At the OFR2 level, tetragonal ZnFe6Ge in P4/mmm, tetragonal (+0.8% biaxial strain in the (001) plane) shows a net magnetic moment of 1.8 μB/atom.

At the LDA level, Co in R-3m shows a net magnetic moment of 1.5 μB/atom. Experimentally, Co (close-packed) has a saturation moment per atom of 1.7 μB.

At the TASK level, trigonal FeBaTeO6 in P312, trigonal shows a net magnetic moment of 0.4 μB/atom.

According to PBEsol+U, rhombohedral Mn2Sr3O8 in R-3m, rhombohedral has a net magnetic moment of 0.3 μB/atom.

At the r2SCAN level, hexagonal Sn2AuNi3 in P6/mmm, hexagonal (on the lattice of Ni3InSn2) shows a net magnetic moment of 0.0 μB/atom.

According to r2SCAN+SOC, tetragonal ZnFe2MnN in P4/mmm, tetragonal has a net magnetic moment of 1.6 μB/atom.

According to LDA, cubic Co3ScC in Pm-3m, cubic (on the lattice of ScRh3C) has a net magnetic moment of 0.0 μB/atom.

According to rev-vdW-DF2, tetragonal Ti2Ba3S6 in I4/mmm, tetragonal (-1% biaxial strain in the (001) plane) has a net magnetic moment of 0.0 μB/atom.

According to LDA, cubic GaCo2Ge in Fm-3m, cubic has a net magnetic moment of 0.2 μB/atom.

According to r2SCAN+SOC, L21 InPd2Mn (-1.5% biaxial strain in the (001) plane) has a net magnetic moment of 1.1 μB/atom.

According to HSE06, cubic PbCoFe2 in F-43m, cubic has a net magnetic moment of 2.0 μB/atom.

According to r2SCAN, tetragonal AuV in P4/nmm, tetragonal (at 8 GPa) has a net magnetic moment of 0.4 μB/atom.

At the LDA level, FePt2Ni in P4/mmm (+1% biaxial strain in the (001) plane, other dimensions held) shows a net magnetic moment of 1.1 μB/atom.

According to r2SCAN+rVV10, trigonal Mo3S4Se2 in P3m1, trigonal (on the lattice of Zr3S4Se2) (remark: doubtful: two programs disagree under rVV10) has a net magnetic moment of 0.7 μB/atom.

At the TASK level, VZr2S3Se3 in P3m1 shows a net magnetic moment of 0.1 μB/atom.

According to OFR2, cubic Fe4MoSc in F-43m, cubic (remark: doubtful) has a net magnetic moment of 1.0 μB/atom.

At the r2SCAN+D3(BJ) level, orthorhombic RhLi3O4 in Cmmm, orthorhombic (+2% biaxial strain in the (010) plane, other dimensions held) shows a net magnetic moment of 0.0 μB/atom.

According to r2SCAN+SOC, cubic Co3Mn in Pm-3m, cubic has a net magnetic moment of 2.2 μB/atom. As measured, Co0.75Mn0.25 (alloy, Fm-3m) has a saturation moment per atom of 0.5 μB (magnetisation).

According to HSE06, cubic GaCoPdSc in F-43m, cubic (remark: not the ground state) has a net magnetic moment of 0.3 μB/atom.

According to PBEsol, trigonal Pt9Mn2Hf in P-3m1, trigonal has a net magnetic moment of 0.7 μB/atom.

According to r2SCAN+rVV10, MnPtNi4 in Cmmm (-1.5% uniaxial strain along [100]) has a net magnetic moment of 1.2 μB/atom.

At the PBEsol level, Rh2Co4AlGa5 in I4/mmm shows a net magnetic moment of 0.1 μB/atom.

According to LDA, trigonal ZnCdMnO3 in P-3m1, trigonal (on the lattice of MgCdZnO3) has a net magnetic moment of 0.8 μB/atom.

According to PBEsol, orthorhombic Mn2Ca3O5 in Immm, orthorhombic has a net magnetic moment of 0.6 μB/atom.